Calculated properties

V2CoPt (No. 123) was studied in r²SCAN, where its cell volume per atom equals 13.0 Å³ per atom.

Within r²SCAN, AlPO4·2H2O (P21/c) is found to have a cell volume per atom of 8.7 Å³ per atom. Experimentally, AlPO4·2H2O (P21/c) has a volume of 8.68 Å³/atom (diffraction).